DFT results

Q: What does r²SCAN give for Ruddlesden-Popper barium orthostannate?
A: The calculated Eg (direct) is 3.761 eV.

Task: estimate the GGA-PBEsol result for rocksalt sodium fluoride (+2% strain applied along the [111] axis).
Answer: calculated band-gap energy 6.0 eV
Experimentally, unstrained NaF (Fm-3m) has a band gap of 11.5 eV (approximate).

Task: estimate the WC result for AlGaBAs3 (P3m1).
Answer: calculated band-gap energy 0.2 eV

Q: What does GGA-PBEsol give for A15 W3Si?
A: The density of electronic states g(E) within roughly 0.2 eV on either side of the Fermi level is 0.431 states/eV per atom, the Voigt–Reuss–Hill shear modulus is 149.7 GPa, the E_VRH is 384.9 GPa, the single-crystal elastic constant C11 is 568.6 GPa, the single-crystal elastic constant C12 is 164.1 GPa and the single-crystal elastic constant C44 is 122.2 GPa.

Q: What does HSE06@PBE give for B1 strontium sulfide (external pressure of 4 GPa)?
A: The calculated Eg (direct) is 3.834 eV.
When SrS (NaCl structure, Fm-3m) at ambient pressure is measured, the smallest direct gap is 4.83 eV (2 K, at X).

Q: What does PET-OMat-S (machine-learned potential) give for ditantalum boride (P-3m1) (remark: without LO-TO splitting)?
A: The top zone-centre optical mode is 635 cm-1.

Task: estimate the GGA-PBEsol result for zeta′-SnAu5 (+1.6% strain applied along the [0001] axis).
Answer: a-axis length 5.040 Å, cell length c 14.70 Å, ρ 17.00 g/cm^3, mean nearest-neighbour (NN) spacing 2.889 Å, distance from tin to the closest atom in its first coordination shell 2.911 Å and maximum first-shell Sn–neighbour separation r_max 2.978 Å
In experiments on unstrained SnAu5 (ζ', R32), the density is 16300 kg/m³. In experiments on unstrained SnAu5 (R32), a = 5.092, c = 14.333 Å (diffraction).

Q: What does MACE-MPA-0 (machine-learned potential) give for TaZrGe2 (P4/mmm) (remark: without LO-TO splitting)?
A: The top zone-centre optical mode is 244 cm-1.

Task: estimate the r²SCAN result for WTaC (P3m1).
Answer: orientation-averaged ρλ product 11.05 10⁻¹⁶ Ω m², bulk resistivity × MFP, basal plane 11.60 10⁻¹⁶ Ω m², c-axis resistivity scaling figure of merit (ρ0λ) 10.11 10⁻¹⁶ Ω m², ν_VRH 0.258, longitudinal sound speed in the polycrystalline material 5.774 km s⁻¹ and vt (polycrystal) 3.298 km s⁻¹

Q: What does GGA-PBEsol give for W2TaCu (P4mm) (remark: without LO-TO splitting)?
A: The top zone-centre optical mode is 206 cm-1.

Task: estimate the GGA-PBEsol result for rocksalt barium sulfide.
Answer: cell volume per atom 32 A^3/atom
In experiments on BaS (Fm-3m), the volume is 32.58 Å³/atom (diffraction).

Task: estimate the PBEsol on HSE06 bands + SOC result for AlGaN2 (R3m) (biaxially strained by -1.6% in the (0001) plane).
Answer: 300 K electron mobility averaged over x, y and z 1113 cm²/(V s), 300 K electron mobility averaged within the strain plane 1037 cm²/(V s), out-of-plane electron mobility at 300 K under in-plane strain 1265 cm²/(V s), μp at 300 K (isotropic average) 59.53 cm²/(V s), μp (∥ strained plane, avg., 300 K) 82.16 cm²/(V s) and p-type carrier mobility at 300 K, perpendicular to the plane of applied strain 14.27 cm²/(V s)
In experiments on Al0.5Ga0.5N (alloy, P63mc), the electron mobility is 33.6 cm²/(V s) (film, doped, 1.4e+18 carriers per cm³, 295 K, Hall mobility, van der Pauw Hall effect). In experiments on Al0.5Ga0.5N (alloy, wurtzite, P63mc), the hole mobility is 2.7 cm²/(V s) (film, 2.2e+17 carriers per cm³, p-type, Mg-doped, on AlN/sapphire template).

Task: estimate the GGA-PBEsol result for MoZrSi2 (R-3m) (using the ZrTaSi2 cell parameters).
Answer: mean nearest-neighbour (NN) spacing 2.567 Å and ⟨d⟩ from the Mo site to its 6 NNs 2.523 Å

Q: What does GGA-PBEsol give for fluorite-type purple plague?
A: The density of electronic states g(E) within roughly 0.2 eV on either side of the Fermi level is 0.303 states/eV per atom, the average electron speed at the Fermi level is 10.88 10⁵ m/s, the Drude ħω_p (rms average over x, y and z) is 7.651 eV and the orientation-averaged ρλ product is 10.06 10⁻¹⁶ Ω m².

Task: estimate the r²SCAN+D4 result for AlB2P2As (I-4m2).
Answer: hole eff. mass (directional harmonic avg.) 0.286 mₑ, Voigt–Reuss–Hill shear modulus 97.79 GPa, E_VRH 233.8 GPa, single-crystal elastic constant C11 269.0 GPa and single-crystal elastic constant C12 28.50 GPa

Q: What does LAK give for GaScYN3 (P3m1)?
A: The calculated band-gap energy is 1.4 eV.